Calculated properties

- Mg12PdIn3 intermetallic in #123: PET-OMat-S (machine-learned potential) B0 42 GPa
- Mg4AsSe2I in I-4: PET-OMat-S (machine-learned potential) B0 36 GPa
- V5Ga2Si in I4/mcm: PET-MAD-S 1.6 (machine-learned potential) B0 172 GPa
- ordered Zr0.5Ti0.5CoNi6 in #139: r2SCAN B0 202 GPa
- cesium gold arsenide Cs5AuAs2 in #166: PET-OMat-S (machine-learned potential) B0 14 GPa
- cesium strontium zinc selenide Cs2SrZn2Se4 in #12: PBEsol B0 26 GPa
- ordered Zr0.5Ti1.5Ge in #107: PBEsol B0 135 GPa
- Co3Ga4 intermetallic in #166: PET-OMat-S (machine-learned potential) B0 141 GPa
- NiSi in Pmmn: PBEsol B0 189 GPa [lab value: bulk modulus = 162 GPa (powder, 300 K, diamond anvil cell XRD to 44 GPa)]
- zinc silicon diphosphide (ZnSiP2) in #5: MACE-MPA-0 (machine-learned potential) B0 88 GPa [lab value: ZnSiP2 (I-42d): bulk modulus = 97.5 GPa (powder)]
- AgIn2AsTe2 in I-4m2: r2SCAN B0 46 GPa
- KSeO4 in #2: MACE-MPA-0 (machine-learned potential) B0 17 GPa
- Cu2SnSeTe2 in Cmc21: PET-OMAD-S (machine-learned potential) B0 54 GPa
- Pd7Cu2 intermetallic in #12: PET-OMAD-S (machine-learned potential) B0 181 GPa
- Ta4Re3Ir intermetallic in #47: PET-OMAD-S (machine-learned potential) B0 277 GPa
- ordered Cs0.5Rb0.5Ag3Te2 in #12: r2SCAN B0 12 GPa